Calculations on $\mathrm{Pb_{In}}$ in a sheet of InSe (1 in 18) with PBE+D3 yield a computed max. energy gap near E$_F$ of 0.853 eV and a computed E$_{LUMO}$ − E$_{HOMO}$ of 0.000 eV. Calculations on Se substituting for Cl (next to 1 Ag and 5 Li) in Li4AgCl5 (I4/mmm) (10% Se) with HSE06 yield a computed E$_{LUMO}$ − E$_{HOMO}$ of 0.000 eV, a net spin magnetization integrated over the cell of 0.998 μB and a largest local magnetic moment (spin contribution) of 0.374 μB. With PW91, we obtain for $\mathrm{V_{In}}^{0}$ in InAlAsP (Pmm2) (32-atom cell) (remark: doubtful: the moment doesn't fit the electron count, so bands are partly filled on this k-mesh) a computed max. energy gap near E$_F$ of 0.754 eV and a computed E$_{LUMO}$ − E$_{HOMO}$ of 0.000 eV. Calculations on $\mathrm{V_{Zn}}^{0}$ in Zn$_2$GeO$_4$ (I$\bar{4}$2d) (28-atom cell, from the pure elements) with PBEsol yield an E$_f$ of 6.45 eV. With PBEsol, we obtain for the (110) surface plane of body-centered cubic Mo (4.4 Å film) a work function Φ of 4.47 eV. Experimentally, it has a work function of 4.95 eV ((110) face). Calculations on CoAl (R-3m) with r2SCAN (remark: doubtful) yield a DOS within ~0.4 eV of E$_F$ of 0.364 states/eV per atom. With PBEsol, we obtain for a neutral S vacancy (site 1 of 3) in Ti6SeS5 (P-6m2) (36-atom cell, from the pure elements) an E$_f$ of 4.39 eV. With PBE0@PBE, we obtain for SnPtS$_3$Se (Ima2) a computed max. energy gap near E$_F$ of 1.909 eV and a computed E$_{LUMO}$ − E$_{HOMO}$ of 1.909 eV.